How well do first-principles methods describe saltonseaite (K3NaMnCl6)?

Volume
- calculated, r2SCAN+U+rVV10: 25.74 Å³/atom
- lab: 26.80 Å³/atom (diffraction)